{"compound": "CuAu-ordered Ga₂PAs", "method": "DFT (PBE)", "direction-averaged hole mass mh (harmonic mean) [m_0]": 0.120}
{"compound": "ScMn₂Sb₂", "space_group": "P3̄m1", "system": "+2.4% (0001) biaxial strain, out-of-plane dimension fixed", "method": "DFT (PBEsol)", "average DOS within approximately ±0.2 eV of the Fermi level [states/eV per atom]": 0.780, "maximum local spin moment [μ_B]": 3.385, "average of the two in-plane principal stresses (tension taken as positive) [GPa]": 3.511}
{"compound": "TiNbC₂", "space_group": "R3̄m", "method": "DFT (r2SCAN)", "cell volume per atom [Å^3/atom]": 11}
{"compound": "SrMg₂Bi₂", "space_group": "P3̄m1", "method": "PBE+D3(BJ)", "computed direct gap Eg,dir [eV]": 0.546}
{"compound": "Cu2TeBr2", "space_group": "Pmmm", "method": "HSEsol", "computed electronic band gap [eV]": 0.0}
{"compound": "MnFe4Ni5", "space_group": "P2/m", "method": "r2SCAN+rVV10", "net magnetization [Bohr magnetons per atom]": 1.8}
{"compound": "Nb₂Mo₂GeSi₇", "space_group": "P4mm", "method": "rev-vdW-DF2", "average DOS within approximately ±0.4 eV of the Fermi level [states/eV per atom]": 0.267}
{"compound": "Ba₂SrHfTi₂O₉", "space_group": "Cmmm", "method": "MACE-MPA-0 (machine-learned potential)", "cell volume per atom [Å^3/atom]": 13}
{"compound": "Li₈SnO₆ (octalithium stannate)", "space_group": "P6₃cm", "method": "DFT-LDA", "single-crystal elastic constant C33 [GPa]": 140.1, "single-crystal elastic constant C44 [GPa]": 56.24, "ν (Hill average)": 0.263, "longitudinal acoustic velocity (polycrystalline average) [km s⁻¹]": 6.692, "shear sound speed (polycrystalline) [km s⁻¹]": 3.794, "Debye temperature derived from elastic moduli [K]": 596.3}
{"compound": "Mo₂Si₅C₇", "space_group": "R3m", "system": "+2% isotropic strain within the (0001) plane", "method": "DFT (PBEsol)", "average DOS within approximately ±0.4 eV of the Fermi level [states/eV per atom]": 0.261, "E_strain [meV atom⁻¹]": 11.91, "average of the two in-plane principal stresses (tension taken as positive) [GPa]": 8.535}
{"compound": "MgCuGe₂O₆", "space_group": "R3", "system": "external pressure of 6 GPa", "method": "PBE+D3", "average DOS within approximately ±0.2 eV of the Fermi level [states/eV per atom]": 0.403, "spin polarization P close to the Fermi level [%]": -100, "maximum local spin moment [μ_B]": 0.657}
{"compound": "GeSe", "system": "sheet", "method": "DFT-LDA", "lowest zone-center optical phonon frequency (negative if imaginary) [cm-1]": 25.19}
{"compound": "CaFeF₄", "space_group": "I4/mcm", "system": "-1.2% isotropic strain within the (001) plane", "method": "DFT (PBEsol)", "cell volume per atom [Å^3/atom]": 12}
{"compound": "ZrGeO4", "space_group": "P-421m", "expt.": "ZrGeO4 (I41/a): volume 10.41 Å³/atom (diffraction)", "method": "DFT (r2SCAN)", "cell volume per atom [Å^3/atom]": 11}
{"compound": "GeSi₃O₈", "space_group": "C2/m", "system": "-0.75% isotropic strain within the (100) plane", "method": "DFT (PBEsol)", "longest center-to-vertex distance in the Si coordination polyhedron [Å]": 1.847, "out-of-plane strain ε⊥ for the (100) orientation [%]": 0.755}
{"compound": "kieserite (MgH₂SO₅)", "expt.": "volume 9.89 Å³/atom (diffraction)", "method": "SevenNet-l3i5 (machine-learned potential)", "cell volume per atom [Å^3/atom]": 10}